At the DFT (r2SCAN) level, tetragonal GeN₂Sr in I-42d, tetragonal shows a formation energy of -0.71 eV per atom. At the DFT (r2SCAN) level, monoclinic Ba₂PPt₂Si in P2₁, monoclinic shows a formation energy of -1.17 eV per atom. According to DFT (r2SCAN), rhombohedral CaSe₂Sn in R-3m, rhombohedral has a formation energy of -1.32 eV per atom. At the DFT (r2SCAN) level, tetragonal Cs₂Cu₇Se₄Te₂ in P4mm, tetragonal shows a formation energy of -0.46 eV per atom. According to DFT (r2SCAN), monoclinic Cl₆CuGaMg in Cc, monoclinic has a formation energy of -1.40 eV per atom. At the r2SCAN+U level, triclinic BiCo₃O₆ in P1, triclinic shows a formation energy of -1.12 eV per atom. According to DFT (r2SCAN), orthorhombic BaScSeSn in Cmcm, orthorhombic has a formation energy of -1.39 eV per atom. According to DFT (r2SCAN), cubic Ga₃IrMg in Pm-3m, cubic has a formation energy of -0.35 eV per atom. At the DFT (r2SCAN) level, orthorhombic LiMgPO₄ (lithium magnesium phosphate) in Pnma, orthorhombic shows a formation energy of -2.77 eV per atom. At the DFT (r2SCAN) level, monoclinic B₈CaLi₆O₁₆ in P2, monoclinic shows a formation energy of -2.60 eV per atom. According to r2SCAN+rVV10, rhombohedral CdBr₂ (cadmium bromide) in R-3m, rhombohedral has a formation energy of -1.05 eV per atom. In experiments on CdBr2 (hexagonal), the formation enthalpy is -316 kJ/mol (298 K). According to DFT (r2SCAN), orthorhombic H₂Ir₉Pt₆Ti₃ in C222, orthorhombic (spin-paired calculation) has a formation energy of -0.43 eV per atom. According to DFT (r2SCAN), rhombohedral NpAs (neptunium arsenide) in R-3m, rhombohedral has a formation energy of -1.47 eV per atom. According to r2SCAN+rVV10, PbO2 in Fm-3m has a formation energy of -0.93 eV per atom. As measured, PbO2 (rutile, P42/mnm) has a formation enthalpy of -277 kJ/mol (298 K). At the DFT (r2SCAN) level, AcRhGe in Pnma shows a formation energy of -0.81 eV per atom. According to DFT (r2SCAN), rhombohedral BIrO₃ in R-3c, rhombohedral has a formation energy of -1.60 eV per atom. At the DFT (r2SCAN) level, orthorhombic B₂N₇P₂Pa in Pmn2₁, orthorhombic shows a formation energy of -0.97 eV per atom. According to DFT (r2SCAN), Pd2SnGe in P21/m has a formation energy of -0.45 eV per atom. According to DFT (PBE), tetragonal CaCoSi in P4/nmm, tetragonal has a formation energy of -0.53 eV per atom. According to DFT (r2SCAN), hexagonal AcAlSi in P-6m2, hexagonal has a formation energy of -0.65 eV per atom. At the DFT (r2SCAN) level, tetragonal CO₄Sc₄Y in I4/m, tetragonal shows a formation energy of -2.73 eV per atom. At the DFT (r2SCAN) level, tetragonal LiZnVO₄ (lithium zinc vanadate) in P4₁22, tetragonal shows a formation energy of -2.30 eV per atom. At the DFT (PBE) level, C16 copper dialuminide shows a formation energy of -0.16 eV per atom. Measurements on CuAl2 (I4/mcm) find a formation enthalpy of -0.139 eV/atom (θ). At the r2SCAN+rVV10 level, monoclinic Cl₆LiMg₂Na in C2/m, monoclinic shows a formation energy of -2.19 eV per atom. At the DFT (r2SCAN) level, NiTh2N3 in Immm shows a formation energy of -1.44 eV per atom. According to r2SCAN+rVV10, Nb3Rh2Hg2 in I4/mmm has a formation energy of -0.18 eV per atom. According to hybrid DFT (HSE06), monoclinic AlCu₂GaO₄ in C2/m, monoclinic has a formation energy of -1.80 eV per atom. At the DFT (r2SCAN) level, petříčekite (copper diselenide) shows a formation energy of -0.13 eV per atom. As measured, it has a formation enthalpy of -43.1 kJ/mol, or -0.149 eV per atom (at 298 K, by calorimetry). According to r2SCAN+rVV10, monoclinic BiPt₅ in C2/m, monoclinic has a formation energy of 0.02 eV per atom. At the DFT (r2SCAN) level, orthorhombic Ga₃SbZr₂ in Pmma, orthorhombic shows a formation energy of -0.54 eV per atom. At the vdW-DF3-opt2 level, monoclinic GePbS₂ in P2₁/m, monoclinic shows a formation energy of -0.42 eV per atom. According to HSE06+D3, β-zirconium nitride bromide has a formation energy of -1.86 eV per atom.